According to PBEsol, trigonal BaSi2 (space group P-3m1) (-2.25% biaxial strain in the (11-20) plane, other dimensions held) has a theoretical energy gap of 0.0 eV. As measured, unstrained BaSi2 (orthorhombic) has a band gap of 1.3 eV (polycrystal, resistivity vs temperature).
According to HSE06, WMoN (space group C2/m) has a theoretical energy gap of 0.0 eV.
According to LDA, tetragonal YFe₂GeSi (space group I4mm, no. 107) (remark: doubtful: it includes the strain energy of another functional's geometry) has a formation energy per atom of -0.7 eV/atom.
At the HSE06 level, cubic TaW₂ (space group Fd-3m, no. 227) shows a formation energy per atom of 0.1 eV/atom.
According to PBEsol, rhombohedral KLiSn₂Br₆ (space group R3, no. 146) has a minimum optical phonon frequency ω_min at the Γ point (imaginary modes negative) of 37.23 1/cm, an average ε_∞ of 5.088 and a n_∞ (orientational average) of 2.256.
According to rVV10, TaS2 (space group R-3m) (-0.8% biaxial strain in the (0001) plane) (remark: without LO-TO splitting) has a highest-frequency Γ mode without LO–TO splitting of 364 1/cm. Experimentally, unstrained TaS2 (2H, P63/mmc) has a highest zone-centre phonon of 404 cm⁻¹ (single crystal, 300 K, Raman spectroscopy).
According to HSE06, tetragonal Zr₄CuGa (space group I422, no. 97) has a theoretical energy gap of 0.0 eV.
At the LAK level, cubic Li₃PSe₄ (lithium tetraselenophosphate) (space group P-43m, no. 215) shows a hole effective mass m_h* harmonically averaged over directions of 1.774 m0.
According to HSE06, CaLaCuGa (space group F-43m) has a D(E) averaged from about 0.2 eV below to about 0.2 eV above E_F of 0.549 states/eV per atom, a mean carrier speed at the Fermi energy of 4.970 10⁵ m/s, a G_Hill of 26.62 GPa, a Hill-averaged Young's modulus of 67.34 GPa, a C11 of 72.83 GPa and a C12 of 35.09 GPa.
At the optB86b-vdW level, ZnHgSe2 (space group Cm) shows a V/N of 26 Å^3/atom.
At the r2SCAN level, TaAl (space group P21/m) shows a mass density of 10.42 g/cm³, a mean distance to the closest neighbouring atom of 2.698 Å, a unit-cell parameter a of 2.888 Å, a lattice constant b of 4.503 Å, a c-axis lattice parameter of 5.145 Å and a cell angle beta (conventional cell) of 97.80 °.
At the PBEsol level, Pb2Sn3HgSe6 (space group Cm) shows a formation energy per atom of -0.4 eV/atom.
At the vdW-DF-cx level, LaIrH6 (space group R-3m) (-1.2% biaxial strain in the (11-20) plane) shows a theoretical energy gap of 2.3 eV.
At the PBEsol level, orthorhombic MgZn₃O₂S₂ (space group Pmm2, no. 25) shows an effective mass of electrons of 0.27 m0.
According to HSE06, tetragonal LaAg₂Al₂ (space group I4/mmm, no. 139) (under uniaxial strain of +3% in the [110] direction) (remark: without LO-TO splitting) has a highest-frequency Γ mode without LO–TO splitting of 341 1/cm.
According to rVV10, monoclinic Ge₂S₃Se (space group Pm, no. 6) has a V/N of 21 Å^3/atom.
According to r²SCAN+rVV10, MgYAu2Ga2 (space group P-3m1) has a D(E) averaged from about 0.2 eV below to about 0.2 eV above E_F of 0.430 states/eV per atom.
At the optB88-vdW level, tetragonal Mg₂Sc₂Pd (space group I4/mmm, no. 139) shows a formation energy per atom of -0.4 eV/atom.
According to r2SCAN, KCdYF6 (space group P312) (remark: without LO-TO splitting) has a highest-frequency Γ mode without LO–TO splitting of 449 1/cm.
According to PET-OMat-S (machine-learned potential), monoclinic VTiCN (space group P2/m, no. 10) has a V/N of 9 Å^3/atom.
At the HSE06 level, SrMgCu2Hg2 (space group P-3m1) (remark: without LO-TO splitting) shows a highest-frequency Γ mode without LO–TO splitting of 193 1/cm.
According to r2SCAN, monoclinic KNaSb₂O₄ (space group C2, no. 5) has an average ε_∞ of 3.536 and a n_∞ (orientational average) of 1.880.
At the SevenNet-0 (machine-learned potential) level, orthorhombic CoNi₂Cu₃Zn₃Al₃ (space group Cmm2, no. 35) shows a formation energy per atom of -0.3 eV/atom.
At the r2SCAN level, monoclinic Sr₂SnPbSi (space group Pm, no. 6) shows a mean distance d_avg of the 2 nearest atoms from the Pb site of 2.700 Å.